r²SCAN+SOC run on tetragonal Ag2TiHf in P4mm, No. 99, (110) surface, 9.4 Å slab finished: calculated band gap = 0.00 eV
LAK run on BaPd2AsSb in Fmmm finished: calculated band gap = 0.00 eV
HSE06+D3(BJ) run on monoclinic Ga5InTe4S2 in Cm, No. 8, two-dimensional crystal, 2L finished: calculated band gap = 1.96 eV
hybrid DFT (HSE06) run on monoclinic Al8Cd2As7PS2 in Pm, No. 6 finished: calculated band gap = 2.25 eV
HSE12s run on monoclinic CoZr2S4 in Cm, No. 8, (010) surface, 5.4 Å slab (remark: doubtful: the gap is so narrow that the bands may be crossed or inverted) finished: calculated band gap = 0.07 eV
HISS run on hexagonal Ni2La2GeSi in P-6m2, No. 187, (11-20) surface, 6.1 Å slab finished: calculated band gap = 0.00 eV
hybrid DFT (HSE06) run on tetragonal NiPt8 in I4/mmm, No. 139, (100) surface, 4.1 Å slab finished: calculated band gap = 0.00 eV
hybrid DFT (HSE06) run on Pb5Se2Te3 in R-3m, (11-20) surface, 6.7 Å film finished: calculated band gap = 0.55 eV
DFT-PBEsol run on monoclinic AgSbS2 (silver antimony sulfide) in P2/c, No. 13, (010) surface, 11.4 Å slab finished: calculated band gap = 0.40 eV; vs experiment: bulk AgSbS2 (miargyrite, monoclinic, Cc): band gap = 1.72 eV (powder, diffuse reflectance spectroscopy)
HSEsol run on monoclinic CrMoAs3P in Cm, No. 8 finished: calculated band gap = 0.00 eV
hybrid DFT (HSE06) run on tetragonal Ag2Au4Ca in I4/mmm, No. 139, (101) surface, 12.8 Å slab finished: calculated band gap = 0.00 eV
DFT (r2SCAN) run on orthorhombic CuY3O in Cmcm, No. 63, (100) surface, 7.1 Å slab finished: calculated band gap = 0.00 eV
hybrid DFT (HSE06) run on tetragonal AgPd2Ca3 in P4/mmm, No. 123 finished: calculated band gap = 0.00 eV
DFT-PBEsol run on monoclinic Ga2Ni4Nd2Ca in C2/m, No. 12 finished: calculated band gap = 0.00 eV
HISS run on rhombohedral TlRuF6 in R-3m, No. 166, (11-20) surface, 11.6 Å slab finished: calculated band gap = 3.69 eV
HSEsol run on tetragonal Ti2Ge in P4/nmm, No. 129, (001) surface, 14.2 Å slab finished: calculated band gap = 0.00 eV
HSEsol run on monoclinic AcHO2 in P2_1/m, No. 11, (100) surface, 13.0 Å slab finished: calculated band gap = 4.22 eV
HSE12 run on Y2Ni2Sn in Immm, (010) surface, 11.1 Å film finished: calculated band gap = 0.00 eV
hybrid DFT (HSE06) run on FeIr3Ga2 in P4/mmm, (101) surface, 5.7 Å film finished: calculated band gap = 0.00 eV
DFT (r2SCAN) run on rhombohedral CoRhLa6 in R-3, No. 148, (11-20) surface, 10.1 Å slab finished: calculated band gap = 0.00 eV
SCAN+rVV10 run on trigonal In3Pd2 in P-3m1, No. 164, (11-20) surface, 4.5 Å slab finished: calculated band gap = 0.00 eV
optB88-vdW run on tetragonal FeCr4Nb5 in P4/mmm, No. 123, (101) surface, 6.0 Å slab finished: calculated band gap = 0.00 eV
hybrid DFT (HSE06) run on monoclinic SnNaF2Br in P2_1/m, No. 11, (010) surface, 4.0 Å slab finished: calculated band gap = 5.00 eV
BEEF-vdW run on monoclinic AgMoZr6 in C2/m, No. 12 finished: calculated band gap = 0.00 eV
hybrid DFT (HSE06) run on tetragonal CaSr4Ba in P4/mmm, No. 123, (110) surface, 10.0 Å slab finished: calculated band gap = 0.00 eV
DFT (r2SCAN) run on tetragonal Ge (germanium) in P4_2/mnm, No. 136 finished: calculated band gap = 1.22 eV
hybrid DFT (HSE06) run on orthorhombic Sn3Pb3Cd2S8 in Pmm2, No. 25 finished: calculated band gap = 0.17 eV
HSEsol run on monoclinic ZnCd2PbSe4 in Cm, No. 8, (010) surface, 6.4 Å slab finished: calculated band gap = 2.28 eV
DFT (r2SCAN) run on trigonal Ni2RuW2Si4 in P3m1, No. 156, (11-20) surface, 7.8 Å slab finished: calculated band gap = 0.00 eV
DFT-PBEsol run on tetragonal ZnMg5O6 in P-4m2, No. 115, (110) surface, 4.0 Å slab finished: calculated band gap = 1.31 eV
hybrid DFT (HSE06) run on Mg5Ga2 in C2/c, (001) surface, 4.5 Å film finished: calculated band gap = 0.00 eV
HSE06+D3(BJ) run on monoclinic SnVSe4 in P2/m, No. 10 finished: calculated band gap = 0.00 eV